Calculated properties

LDA gives a (010)-oriented surface of Zn3S2Se (Cc) (17.2 Å thick film) an ionization potential of 6.03 eV.
GGA-PBEsol gives the (010) surface of BaH2 (Pnma) (4.1 Å film) a distance between the film's outermost nuclei of 2.674 Å and a shortest distance between two atoms of 2.628 Å.
GGA-PBE gives Au_Zn (site 4 of 5) in Zn5S4Se (Cm) (1-in-15 replacement) a calculated widest gap near the Fermi level of 1.611 eV and a calculated gap between filled and empty levels of 0.000 eV.
r²SCAN predicts that Pb_Ga (site 2 of 3) in Ga3AlO6 (Cm) (1-in-9 replacement) (remark: doubtful: it includes the strain energy of another functional's geometry) has a substitution energy of 4.67 eV.
RPBE gives N_C in β-SiC (1-in-16 replacement) (remark: doubtful: it includes the strain energy of another functional's geometry) a substitution energy of -0.29 eV.
WC gives PdNiSi2 (P2_1) a density of states within about 0.2 eV of the Fermi level of 0.317 states/eV per atom.
PBE+D3(BJ) predicts that an isolated sheet of Hf2Sn2Se3S5 (Cm) (2L) (remark: doubtful) has a work function of 6.15 eV.
r2SCAN+rVV10 gives MoWSe4 (P-3m1) a calculated widest gap near the Fermi level of 0.989 eV and a calculated gap between filled and empty levels of 0.989 eV. When Mo0.5W0.5Se2 (monolayer, P63/mmc) is measured, the optical gap is 1.63 eV (monolayer, 12 K, photoluminescence).
GGA-PBEsol gives GeSiS3O (P1) a volume of 21.0 Å³ per atom.
PET-OMAD-S (machine-learned potential) gives Ga7AsP3Sb3 (R3) a bulk modulus of 62 GPa.
PBEsol0 gives a (100)-oriented surface of tetragonal ZrOS (3.6 Å thick film) a calculated smallest direct gap of 3.978 eV.
GGA-PBE predicts that Al_Ge in beta-Ge3N4 (P6_3/m) (1-in-12 replacement) has a substitution energy of -1.31 eV.